Simulation summary

According to MVS, Sr3WO6 in C2/m, monoclinic has a directionally averaged hole effective mass (harmonic mean) of 2.569 m₀. According to rVV10, MnCo3 in P-6m2, hexagonal (constrained to the WCo3 lattice) has a net magnetic moment μ of 2.03 μ_B/atom. In the lab, unstrained Co0.75Mn0.25 (alloy, Fm-3m) shows a saturation moment per atom of 0.5 μB (magnetisation). According to HSE06, AgRbK2Cl4 in P2/m, monoclinic has a calculated lowest direct bandgap of 4.638 eV and an optical transition energy (median) of 11.40 eV. According to vdW-DF3-opt1, CClN in I4mm, tetragonal (P = 3 GPa) has a CBM effective mass of 1.09 m₀. According to HSE06, Au4Ga4TeSe7 in Pm, monoclinic has a calculated lowest direct bandgap of 1.918 eV. According to PBEsol, SnPb4S2Te3 in I4mm, tetragonal has an a of 4.409 angstrom, a length of lattice vector c of 30.90 angstrom, a mass density of 7.710 g/cm^3 and an average nearest-neighbor distance ⟨dNN⟩ of 2.979 angstrom. According to rVV10, C11H20N2S3 in P1, triclinic (remark: doubtful) has a directionally averaged hole effective mass (harmonic mean) of 5.511 m₀. At the SCAN level, Li3ReH6 in Fm-3m, cubic shows a density of states N(E) averaged over approximately EF ± 0.2 eV of 0.313 states/eV per atom, a spin polarisation in the vicinity of the Fermi level of -100 % and a maximum spin magnetic moment on a single atom of 1.865 μ_B.